Formula, Symmetry, Case, experiment, Functional, Remark, Atomic volume [Å³ per atom]
Ag₂Cs₂MgMnS₄, C222, -, -, hybrid DFT (HSE06), -, 28.0
Hf₂Ir₆NbSc₃, Cmmm, -, -, hybrid DFT (HSE06), -, 16.7
1T-TiS2, P-3m1, +1% uniaxial strain along [0001], unstrained TiS2 (P-3m1): volume 19.14 Å³/atom (diffraction), GFN1-xTB (tight binding), doubtful: it relaxed to a cell whose proportions differ from the given one's by over 8%, 17.4
Br₂K₄O, I4/mmm, -, volume 31.25 Å³/atom (diffraction), vdW-DF-cx, -, 31.4
Nb2V2C3N, R-3m, -, -, PET-MAD-S 1.6 (machine-learned potential), -, 10.1
CoPdTi₂, Pm, -, -, EAM (force field), doubtful: it relaxed to a cell whose proportions differ from the given one's by over 8%, 15.5
Cs₂O, Pnnm, -, Cs2O (R-3m): volume 33.10 Å³/atom (diffraction), SCAN, -, 32.6
Cu₃Mo₂Ni₃, P-6m2, -, -, DFT (PBEsol), -, 12.0
Al₂Cu₄NbTi, P4/mmm, -, -, PET-OMat-S (machine-learned potential), -, 13.9
orthorhombic tridymite (SiO2), C2221, -, volume 15.08 Å³/atom (diffraction), PBEsol+D3, -, 13.0
F₆NiSn₂, P-3, (10-10)-layered antiferromagnetic order, -, r²SCAN+rVV10, -, 13.8
CO2, P42/mnm, at 4 GPa, "CO2 (Pa-3) at ambient pressure: volume 14.82 Å³/atom (150 K, diffraction)", HSE06+D3, -, 11.8
InAl2GaSb3As, Pm, -1% biaxial strain in the (001) plane, -, hybrid DFT (HSE06), -, 28.5
Pb₄S₃Se₂Sn, I4/mmm, at 1 GPa, -, DFT (r2SCAN), -, 27.0
TaIr, P4/nmm, -, TaIr (Pmma): volume 15.47 Å³/atom (diffraction), PET-OMat-S (machine-learned potential), -, 16.8
NaLiV2Se3S, C2/m, +3% biaxial strain in the (001) plane, -, hybrid DFT (HSE06), -, 17.7
In3BAs4, R-3m, at 6 GPa, -, PET-OMat-S (machine-learned potential), -, 19.3
CdCu₂GeS₄, Aem2, -, CdCu2GeS4 (Pmn21): volume 19.85 Å³/atom (diffraction), DFT (PBEsol), -, 19.4
Ti2Ta5, R-3m, -, -, DFT (PBEsol), -, 17.3
Co₂Fe₄MnPt, I4/mmm, -, -, DFT (r2SCAN), -, 12.5
Au2In2Sb, P3m1, at 3 GPa, -, DFT (r2SCAN), -, 23.5
NaS₂Sc, R-3m, "ε_[11-20] = +1.5%, uniaxial", -, DFT (PBEsol), -, 19.8
AgMgY₂, P4mm, -, -, PET-OMat-S (machine-learned potential), -, 25.7
Co₂O₄PdSi, Fmm2, -1.5% equibiaxial strain in (001), -, DFT (r2SCAN), -, 11.6